Formula & Space group & System & Functional & Remark & Mean atomic volume [Å³ per atom] & expt. \\
\hline
ordered Hf₀.₇₅Zr₀.₂₅N & No. 65 & -1% (001) biaxial strain & PBE & - & 11.6 & - \\
HfTi3N2 & Amm2 & - & PBEsol & - & 12.8 & - \\
ordered Sc₀.₁₂₅Ga₀.₅Al₀.₃₇₅N & No. 6 & uniaxial strain ∥ [100]: -1% & PET-OMat-S (machine-learned potential) & - & 11.6 & - \\
Mo₃ReS₈ & No. 187 & - & PBE+D3(BJ) & - & 17.1 & - \\
NiPd₂Si₆ & No. 71 & - & MACE-MPA-0 (machine-learned potential) & - & 15.4 & - \\
CaC2-type C₂Sr & - & uniaxial strain ∥ [110]: +1.5% & PBE & - & 19.4 & unstrained C2Sr (I4/mmm): volume 19.09 Å³/atom (diffraction) \\
O₂Si & No. 33 & uniaxial strain ∥ [010]: +2.4% & Vashishta (force field) & - & 14.3 & unstrained O2Si (P3121): volume 12.58 Å³/atom (diffraction) \\
L10 NiFe & P4/mmm & -4.5% biaxial strain in the (001) plane & PBE & - & 10.8 & unstrained NiFe (P4/mmm): volume 11.49 Å³/atom (diffraction) \\
MnO₆Zn₅ & No. 8 & - & MACE-MPA-0 (machine-learned potential) & not the ground state & 12.7 & - \\
Ag₂BiCr₃O₈ & No. 166 & - & PBE+U & - & 12.9 & - \\
Au₄Ni₂Pd₃Sb₃ & No. 156 & - & PBE & - & 20.2 & - \\
Ge-III & - & - & GFN1-xTB (tight binding) & - & 22.4 & volume 20.45 Å³/atom (diffraction) \\
AlInMnNi & No. 123 & +1% (001) biaxial strain & MACE-MPA-0 (machine-learned potential) & - & 14.7 & - \\
ordered Hf₀.₂₅Zr₀.₂₅Ti₀.₅Si₀.₅Ge₀.₅ & No. 6 & -2% (100) biaxial strain & PBE & - & 16.5 & - \\
MoNbW₂ & No. 12 & C2/m ordering, 44% unlike pairs & PET-OMAD-S (machine-learned potential) & - & 16.0 & - \\
α-BaO₈P₂Sn & - & - & MACE-MPA-0 (machine-learned potential) & - & 14.9 & volume 14.13 Å³/atom (293 K, diffraction) \\
VTiSi2 & Cmmm & +3% uniaxial strain along [001] & r2SCAN & - & 13.7 & - \\
anatase-type O₂Sn & - & - & RPBE & - & 14.4 & O2Sn (P42/mnm): volume 11.92 Å³/atom (diffraction) \\
CoPd3Cu2Sn6 & P-3m1 & - & PBE & - & 20.1 & - \\
Al₂Ba₃Si₂ & No. 71 & +1% (010) biaxial strain & PET-OMAD-S (machine-learned potential) & - & 30.6 & unstrained Al2Ba3Si2 (Immm): volume 29.86 Å³/atom (diffraction) \\
O₇ScSi₂Y & No. 5 & C2 ordering, 100% unlike pairs & PBEsol & - & 12.1 & - \\
C₅Mo₂Si₂Ti & No. 160 & - & PBE & - & 11.9 & - \\
Co₂NiSi₆ & No. 164 & under 12 GPa pressure & r2SCAN & - & 11.9 & - \\
fcc Co & - & - & PBE & - & 10.9 & volume 11.13 Å³/atom (diffraction) \\